## zircon (ZrSiO4)
hybrid DFT (HSE06) results
computed largest energy gap near the Fermi level: 6.493 eV
computed electronic gap between occupied and empty levels: 6.493 eV
measured: band gap 7.1 eV (estimate from synchrotron-excited luminescence spectra)

## ordered Cd0.8Zn0.2S0.8Se0.2 [Imm2, #44], (010) facet, 6.1-Å-thick slab
hybrid DFT (HSE06) results
computed direct gap Eg,dir: 2.431 eV

## IrCo, (010) film, ~8 Å slab cut parallel to {0001} of the hexagonal parent structure, with Ni occupying the outermost Co sites
hybrid DFT (HSE06) results
DOS near EF (about ±0.2 eV): 0.524 states/eV per atom
spin polarisation near the Fermi level: 18.45 %
highest spin magnetic moment among all atomic sites: 2.220 μ_B

## Ga3AlN3As [Cm, #8], point defect Zn(Al) (site 1 of 2), 1 in every 4 substituted
DFT (PBEsol) results
remark: doubtful: it relaxed to a cell whose proportions differ from the given one's by over 8%
DOS near EF (about ±0.4 eV): 0.051 states/eV per atom